First-principles data

HSE06+D3 gives PbMnBr₄ (P2/m, #10) an a-axis lattice constant of 6.393 Å, a lattice parameter b of 4.090 Å, a cell parameter along the c axis of 7.370 Å, a density of 5.017 g/cm³, a mean NN distance of 2.773 Å and an interaxial angle β in the conventional cell of 92.07 deg.
DFT (r2SCAN) predicts that hafnium-site yttrium (7-fold site) in Hf₅AgSn₃ (P6₃/mcm, #193) (1/20 substitution) has an a-axis lattice constant of 8.658 Å, a cell parameter along the c axis of 5.886 Å, a mean dopant–neighbour distance over the 7 closest atoms of 3.022 Å and a lattice volume change on a per-atom basis of 1.164 %.
DFT (PBEsol) gives NbGaF6 (P312) an a-axis lattice constant of 5.616 Å and a cell parameter along the c axis of 5.453 Å.
DFT (r2SCAN) predicts that GaAl₂N₂P (P1, #1) has an a-axis lattice constant of 3.367 Å, a lattice parameter b of 5.513 Å and a cell parameter along the c axis of 8.978 Å.
DFT (r2SCAN) gives GaAl2AsSb2 (Cm) an a-axis lattice constant of 14.07 Å, a lattice parameter b of 4.246 Å and a cell parameter along the c axis of 5.994 Å.
DFT (r2SCAN) predicts that gallium-site zinc in YGaAl₂N₄ (Pm, #6) (1/4 substitution) has an a-axis lattice constant of 5.321 Å, a lattice parameter b of 3.299 Å, a cell parameter along the c axis of 5.669 Å, a mean dopant–neighbour distance over the 4 closest atoms of 2.010 Å and a lattice volume change on a per-atom basis of 0.079 %.
DFT (r2SCAN) gives Ga4N3P (Pmn21) an a-axis lattice constant of 6.695 Å, a lattice parameter b of 5.790 Å and a cell parameter along the c axis of 5.471 Å.
r2SCAN+rVV10 predicts that gallium-site lithium in GaS (R3̄m, #166) (1/14 substitution) has an a-axis lattice constant of 3.634 Å, a cell parameter along the c axis of 22.71 Å, a mean dopant–neighbour distance over the 4 closest atoms of 2.365 Å and a lattice volume change on a per-atom basis of 0.163 %.
DFT (r2SCAN) predicts that cadmium-site silver in BaPt₂Cd₄ (P4₂/mnm, #136) (1/16 substitution) has an a-axis lattice constant of 8.444 Å, a cell parameter along the c axis of 4.434 Å, a mean dopant–neighbour distance over the 9 closest atoms of 2.954 Å and a lattice volume change on a per-atom basis of -0.396 %.
DFT (r2SCAN) gives nitrogen-site phosphorus (site 1 of 6) in Hf₃Zr₂TaN₆ (P3m1, #156) (16.7% P substitution) an a-axis lattice constant of 3.175 Å, a cell parameter along the c axis of 17.17 Å, a mean dopant–neighbour distance over the 6 closest atoms of 2.569 Å and a lattice volume change on a per-atom basis of 8.057 %.
DFT (r2SCAN) predicts that silver-site palladium (next to 9 Ag and 3 Al) in Ag₂Cu₃Al₂ (P3m1, #156) (25% Pd substitution) has an a-axis lattice constant of 2.802 Å, a cell parameter along the c axis of 29.09 Å, a mean dopant–neighbour distance over the 12 closest atoms of 2.752 Å and a lattice volume change on a per-atom basis of -1.167 %.
DFT (r2SCAN) predicts that lithium-site sodium in RbLiCdS₂ (I4̄m2, #119) (1/5 substitution) has an a-axis lattice constant of 4.231 Å, a cell parameter along the c axis of 13.87 Å, a mean dopant–neighbour distance over the 4 closest atoms of 2.679 Å and a lattice volume change on a per-atom basis of 1.808 %.
DFT (r2SCAN) gives La₃YNi₈ (Cm, #8) an a-axis lattice constant of 8.895 Å, a lattice parameter b of 5.136 Å and a cell parameter along the c axis of 8.901 Å.
DFT (r2SCAN) predicts that Hf substituting for Zr (site 5 of 7) in Zr7TaC4N4 (Pm) (7.14% Hf) has an a-axis lattice constant of 7.789 Å, a lattice parameter b of 3.211 Å, a cell parameter along the c axis of 7.859 Å, a mean dopant–neighbour distance over the 6 closest atoms of 2.282 Å and a lattice volume change on a per-atom basis of -0.247 %.
r2SCAN+D3(BJ) predicts that PdNb₂Se₆ (C2/m, #12) has an a-axis lattice constant of 12.52 Å, a lattice parameter b of 3.382 Å and a cell parameter along the c axis of 10.45 Å.
DFT (PBEsol) predicts that gadolinium-site lanthanum (18-fold site) in Gd₂Ni₁₂As₇ (P6̄, #174) (1/4 substitution) has an a-axis lattice constant of 9.260 Å, a cell parameter along the c axis of 3.820 Å, a mean dopant–neighbour distance over the 18 closest atoms of 3.111 Å and a lattice volume change on a per-atom basis of 0.983 %.
DFT (r2SCAN) predicts that tin-site lead in stannite Ag₂CdSnS₄ (1/4 substitution) has an a-axis lattice constant of 5.759 Å, a cell parameter along the c axis of 11.95 Å, a mean dopant–neighbour distance over the 4 closest atoms of 2.534 Å and a lattice volume change on a per-atom basis of 0.762 %.
DFT (r2SCAN) predicts that MgLa₂Co₂ (P4/mbm, #127) has an a-axis lattice constant of 7.391 Å and a cell parameter along the c axis of 4.082 Å.
DFT (r2SCAN) predicts that Sc₂NiIn₈ (P4/mmm, #123) has an a-axis lattice constant of 4.510 Å and a cell parameter along the c axis of 11.74 Å.
r2SCAN+rVV10 predicts that Ge₂ZnO₂Cl₂ (P1̄, #2) has an a-axis lattice constant of 3.386 Å, a lattice parameter b of 6.103 Å, a cell parameter along the c axis of 6.507 Å, a density of 4.293 g/cm³, a mean NN distance of 2.122 Å and an average nearest-neighbor distance around Cl (CN = 2) of 2.435 Å.
DFT (r2SCAN) gives gold-site palladium (6-fold site) in Ni₂AuIn₂ (P3m1, #156) (1/6 substitution) an a-axis lattice constant of 4.299 Å, a cell parameter along the c axis of 10.53 Å, a mean dopant–neighbour distance over the 6 closest atoms of 2.604 Å and a lattice volume change on a per-atom basis of -0.549 %.
r2SCAN+D3(BJ) gives sulfur-site selenium (site 8 of 8) in HfZr₂TiS₈ (P1, #1) (1/16 substitution) an a-axis lattice constant of 3.610 Å, a lattice parameter b of 6.251 Å, a cell parameter along the c axis of 12.21 Å, a mean dopant–neighbour distance over the 3 closest atoms of 2.661 Å and a lattice volume change on a per-atom basis of 0.716 %.
DFT (r2SCAN) predicts that Ga₆P₂As₃Sb (Pmm2, #25) has an a-axis lattice constant of 4.010 Å, a lattice parameter b of 12.05 Å, a cell parameter along the c axis of 5.659 Å, a density of 5.021 g/cm³, a mean NN distance of 2.418 Å and an average nearest-neighbor distance around P (CN = 4) of 2.388 Å.
DFT (r2SCAN) gives orthorhombic CaHfO3 (Pnma) an a-axis lattice constant of 5.733 Å, a lattice parameter b of 7.966 Å and a cell parameter along the c axis of 5.557 Å. In experiments on it, a = 5.733, b = 7.98, c = 5.57 Å (powder, X-ray diffraction, on the paper's own axes).
DFT (PBEsol) gives As substituting for Nb in Cu3Nb2O8 (P-1) (1 in 4) (remark: not the ground state) an a-axis lattice constant of 5.120 Å, a lattice parameter b of 5.375 Å, a cell parameter along the c axis of 5.973 Å, a mean dopant–neighbour distance over the 6 closest atoms of 1.893 Å and a lattice volume change on a per-atom basis of -2.256 %.
DFT (r2SCAN) gives Y₃Sc₇ (C2/m, #12) an a-axis lattice constant of 17.27 Å, a lattice parameter b of 4.787 Å, a cell parameter along the c axis of 6.761 Å, a density of 3.531 g/cm³, a mean NN distance of 3.339 Å and an interaxial angle β in the conventional cell of 102.0 deg.
DFT (r2SCAN) gives Hf₃Ta₃NbC₇ (I4mm, #107) an a-axis lattice constant of 3.210 Å and a cell parameter along the c axis of 31.70 Å.
DFT (r2SCAN) predicts that nickel-site aluminum in PtPdNi₂Si₂ (P4mm, #99) (1/8 substitution) has an a-axis lattice constant of 3.564 Å, a cell parameter along the c axis of 6.083 Å, a mean dopant–neighbour distance over the 12 closest atoms of 2.593 Å and a lattice volume change on a per-atom basis of 2.252 %.
DFT (r2SCAN) predicts that SrPdSi (P2₁3, #198) has an a-axis lattice constant of 6.527 Å, a density of 5.305 g/cm³, a mean NN distance of 2.622 Å and a shortest interatomic distance of 2.354 Å. When it is measured, a = 6.5 Å.
DFT (r2SCAN) gives Ba3CaFe2O9 (P-3m1) an a-axis lattice constant of 5.678 Å and a cell parameter along the c axis of 7.048 Å.
DFT (r2SCAN) gives GaAlAsSb (P3m1) an a-axis lattice constant of 4.182 Å and a cell parameter along the c axis of 6.899 Å.
DFT (r2SCAN) predicts that TiAu₄ (C2/m, #12) has an a-axis lattice constant of 9.227 Å, a lattice parameter b of 3.980 Å and a cell parameter along the c axis of 6.525 Å.